We ran DFT (PBEsol) on rhombohedral Al$_{8}$BC$_{5}$ (space group R$\bar{3}$m, no. 166) (under uniaxial strain of -0.8% in the [0001] direction) and found that its cell length a is 3.371 angstrom, its c lattice constant is 50.15 angstrom, its crystallographic density D$_{x}$ is 2.894 g cm⁻³, its mean nearest-neighbour (NN) spacing is 1.980 angstrom, its shortest C nearest-neighbour distance is 1.915 angstrom and its distance from C to its farthest first-shell neighbor is 2.182 angstrom. We ran DFT (PBEsol) on tetragonal ThSb$_{2}$ (space group P4/nmm, no. 129) (under biaxial strain of +1.5% in the (110) plane) and found that its cell length a is 4.383 angstrom, its c lattice constant is 9.134 angstrom, its crystallographic density D$_{x}$ is 9.002 g cm⁻³, its mean nearest-neighbour (NN) spacing is 3.135 angstrom, its shortest Sb nearest-neighbour distance is 3.065 angstrom and its distance from Sb to its farthest first-shell neighbor is 3.344 angstrom. As measured, unstrained ThSb2 (tetragonal, P4/nmm) has a = 4.344, c = 9.154 Å. When trigonal Li$_{3}$Ag$_{5}$ (space group P3m1, no. 156) is calculated with DFT (PBE), the density of electronic states g(E) within roughly 0.2 eV on either side of the Fermi level is 0.331 states/eV per atom. When cubic TaTiSi (space group F$\bar{4}$3m, no. 216) is calculated with MACE-MPA-0 (machine-learned potential), the heat of formation is 0.53 eV atom⁻¹. We ran DFT (PBE) on a freestanding sheet of Mn$_{2}$VSbSe$_{5}$ and found that its magnetic moment is 1.27 Bohr magnetons per atom. We ran MACE-MPA-0 (machine-learned potential) on tetragonal La$_{3}$PrO$_{4}$Cl$_{4}$ (space group I4mm, no. 107) and found that its lowest zone-centre optic mode frequency (negative when imaginary) is 74.33 cm-1. When cubic perovskite CaSnO$_{3}$ is calculated with MACE-MPA-0+D3(BJ) (machine-learned potential), the mean atomic volume is 13.2 Å3/atom. Experiment gives it a volume of 10.97 Å³/atom (diffraction). When YCr2B6 (space group Immm) is calculated with SevenNet-l3i5 (machine-learned potential), the G$_{Hill}$ is 128.0 GPa, the Young's modulus (Voigt–Reuss–Hill average) is 322.9 GPa, the ν$_{H}$ is 0.261, the polycrystalline P-wave velocity is 8.751 km/s, the shear sound speed (polycrystalline) is 4.978 km/s and the Debye temperature derived from elastic moduli is 786.1 K. We ran DFT (PBE) on BaMn3Sn6 (space group Cmcm) and found that its mean atomic volume is 23.9 Å3/atom. When monoclinic Li$_{2}$GaAlO$_{4}$ (space group Pc, no. 7) is calculated with MACE-MPA-0+D3(BJ) (machine-learned potential), the heat of formation is -2.58 eV atom⁻¹. We ran DFT (PBEsol) on tetragonal HfZr$_{3}$O$_{8}$ (space group I$\bar{4}$2m, no. 121) (under uniaxial strain of -1% in the [110] direction) and found that its cell length a is 5.053 angstrom, its c lattice constant is 10.35 angstrom, its crystallographic density D$_{x}$ is 7.295 g cm⁻³, its mean nearest-neighbour (NN) spacing is 2.068 angstrom, its shortest O nearest-neighbour distance is 2.061 angstrom and its distance from O to its farthest first-shell neighbor is 2.080 angstrom. We ran PBE+D3(BJ) on 3R-MoS$_{2}$ (under biaxial strain of +1.5% in the (0001) plane) and found that its cell length a is 3.199 angstrom, its c lattice constant is 17.82 angstrom, its crystallographic density D$_{x}$ is 5.049 g cm⁻³, its mean nearest-neighbour (NN) spacing is 2.409 angstrom, its shortest Mo nearest-neighbour distance is 2.409 angstrom and its distance from Mo to its farthest first-shell neighbor is 2.410 angstrom. Experimentally, unstrained MoS2 (3R, R3m) has a = 3.16, c = 18.33 Å and a density of 5.0098 g/cm³ (single crystal). We ran TPSS on monoclinic W$_{2}$NbCN$_{2}$ (space group Cm, no. 8) (Cm ordering, 67% unlike pairs) (remark: doubtful: it includes the strain energy of another functional's geometry) and found that its total-energy difference E − E(ordered Pm) is 11.28 meV atom⁻¹. We ran rigid-ion Morse (force field) on CaZnSn2O6 (space group R3) (remark: without LO-TO splitting) and found that its highest phonon wavenumber at q = 0 (without LO–TO splitting) is 744 cm-1. When tetragonal Cu$_{2}$ZnZrSe$_{4}$ (space group I$\bar{4}$2m, no. 121) is calculated with SCAN, the theoretical E$_{g}$ (direct) is 1.007 eV. We ran LAK on Sr2AlNbO6 (space group P4/mmm) (on the lattice of Sr2FeNbO6) and found that its theoretical E$_{g}$ (direct) is 1.731 eV.